{"formula": "K2WO4", "sg": "C2/m", "xc": "PBE0", "formation energy [eV/atom]": -2.2, "measured": "formation enthalpy -1580 kJ/mol, or -2.339 eV/atom (monoclinic)"}
{"formula": "B4Li2O7", "sg": "I4_1cd, tetragonal", "xc": "revPBE", "formation energy [eV/atom]": -2.3, "measured": "formation enthalpy -3390 kJ/mol, or -2.703 eV/atom (298.15 K, National Bureau of Standards selected thermochemical value)"}
{"formula": "Cs2PdSe8", "sg": "I4_1/acd, tetragonal", "xc": "B3LYP", "formation energy [eV/atom]": -0.6}
{"formula": "rock-salt CrN", "xc": "DFT-HSE06", "formation energy [eV/atom]": -0.8, "measured": "formation enthalpy -29.8 kcal/mol (298 K)"}
{"formula": "Ge3Mo5", "sg": "P6_3/mcm, hexagonal", "xc": "vdW-DF3-opt2", "formation energy [eV/atom]": 0.0}
{"formula": "CuK2NbS4", "sg": "Fddd, orthorhombic", "xc": "PBE+D3", "formation energy [eV/atom]": -1.1}
{"formula": "Na2O12Se4Zn3", "sg": "C2/c, monoclinic", "xc": "MS2", "formation energy [eV/atom]": -1.2}
{"formula": "FeCr2O4", "sg": "Fd-3m", "xc": "DFT-PBE", "formation energy [eV/atom]": -1.7, "measured": "formation enthalpy -1444.7 kJ/mol (chromite, 298 K)"}
{"formula": "L12 FePd3", "sg": "Pm-3m, cubic", "xc": "LAK", "formation energy [eV/atom]": -0.1, "measured": "formation enthalpy -0.1658 eV/atom (high-temperature direct synthesis calorimetry)"}
{"formula": "FeB-type HfSi", "sg": "Pnma", "xc": "r2SCAN-L", "formation energy [eV/atom]": -0.7, "measured": "formation enthalpy -0.737 eV/atom (298 K, listed as formation energy)"}
{"formula": "stannite Cu2ZnGeSe4", "sg": "I-42m", "xc": "optB86b-vdW", "formation energy [eV/atom]": -0.3}
{"formula": "rutile NiF2", "sg": "P42/mnm", "xc": "r2SCANh", "formation energy [eV/atom]": -2.5, "measured": "formation enthalpy -651.4 kJ/mol (298 K)"}
{"formula": "HoPt3", "sg": "Pm-3m, cubic", "xc": "B3LYP", "formation energy [eV/atom]": -1.2}
{"formula": "GeLi2PbS4", "sg": "I-42m, tetragonal", "xc": "revPBE+D3", "formation energy [eV/atom]": -0.9}
{"formula": "Ir3La", "sg": "R-3m, rhombohedral", "xc": "BLYP", "formation energy [eV/atom]": -0.7}
{"formula": "HgCr2Se4", "sg": "Fd-3m", "xc": "DFT-r2SCAN", "formation energy [eV/atom]": -0.7}